compound & symmetry & functional & remark & formation energy [eV/atom] & experiment \\
\hline
tetragonal Zn$_{3}$SSe$_{2}$ & P4/nmm, #129 & DFT (LDA) & - & -0.5 & - \\
Nb6PtPd & P4/mmm & DFT-PBEsol & doubtful: it includes the strain energy of another functional's geometry & -0.2 & - \\
cubic Sr$_{2}$FeBiO$_{6}$ & Fm$\bar{3}$m, #225 & DFT-PBEsol & not the ground state & -1.9 & - \\
orthorhombic MoVSe$_{4}$ & Cmmm, #65 & r2SCAN+rVV10 & doubtful: it includes the strain energy of another functional's geometry & -0.5 & - \\
lithium calcium aluminum arsenide LiCaAlAs₂ & Pmmm, #47 & PBE+D4 & - & -0.2 & - \\
La3ScGe3 & P-6m2 & DFT-PBE & - & -0.7 & - \\
rhombohedral LiMnO$_{2}$ & R3m, #160 & r2SCAN+rVV10 & not the ground state; doubtful: it includes the strain energy of another functional's geometry & -2.1 & LiMnO2 (Pmmn): formation enthalpy = -839.4 kJ/mol (powder, 300 K) \\
orthorhombic Ta$_{3}$NbO$_{10}$ & Pmm2, #25 & DFT-r2SCAN & doubtful: it includes the strain energy of another functional's geometry & -3.0 & - \\
Co3Pt4Sn4 & P3m1 & DFT (LDA) & doubtful: it includes the strain energy of another functional's geometry & -0.2 & - \\
hexagonal Ge$_{3}$Sn$_{3}$N$_{8}$ & P$\bar{6}$, #174 & DFT-PBE & doubtful: it includes the strain energy of another functional's geometry & 0.2 & - \\
orthorhombic TlInPAs & Pmm2, #25 & PET-OMat-S (machine-learned potential) & - & 0.0 & - \\
tetragonal LaS$_{2}$ & P4/nmm, #129 & DFT-r2SCAN & doubtful: it includes the strain energy of another functional's geometry & -2.0 & LaS2 (phase not stated): formation enthalpy = -145 kcal/mol, or -2.096 eV/atom (298 K) \\
AgBiO2 & P4mm & DFT (LDA) & doubtful: it includes the strain energy of another functional's geometry & -0.8 & - \\
cubic Cu$_{3}$Bi & Fm$\bar{3}$m, #225 & DFT-PBEsol & - & 0.3 & - \\
orthorhombic Ga$_{3}$Sc$_{2}$Sb$_{5}$ & Imm2, #44 & vdW-DF-C09 & doubtful: it includes the strain energy of another functional's geometry & -0.2 & - \\
monoclinic BaNaSi$_{4}$ & P2/m, #10 & WC & - & -0.2 & - \\